First-principles data

B8P7N [P3m1] / PBEsol / volume: 10.8 Å³ per atom
GaYScN3 [P3m1] / HSE06 / computed smallest direct gap: 2.956 eV
AlBNP [P3m1], at 8 GPa / PET-OMat-S+D3(BJ) (machine-learned potential) / mean lattice thermal conductivity at 300 K: 216.7 W/(m K) / lattice thermal conductivity across the c axis at 300 K: 257.7 W/(m K) / lattice thermal conductivity along the c axis at 300 K: 134.7 W/(m K) / mean lattice thermal conductivity at 300 K with a single isotope of each element: 221.8 W/(m K)
α-GeTe [R3m], at 1.5 GPa / PBEsol / volume: 25.4 Å³ per atom [lab value: GeTe (Fm-3m) at ambient pressure: volume = 26.81 Å³/atom (diffraction)]
TiCu2Al [Fm-3m] / LDA / volume: 12.8 Å³ per atom [lab value: volume = 13.66 Å³/atom (diffraction)]
Al4Sb3As [R3m] / SCAN / computed smallest direct gap: 0.711 eV
O3-CoNaO2 [R-3m] / r2SCAN / hole mass (harmonic mean over directions): 4.244 m_e
SrCd2As2 [C2/m] / PBEsol / lattice constant a: 7.689 Å / lattice constant b: 4.447 Å / lattice constant c: 7.338 Å / density: 6.120 g/cm³ / mean distance to the nearest neighbour: 2.797 Å / mean distance from Sr to its 6 nearest neighbours: 3.145 Å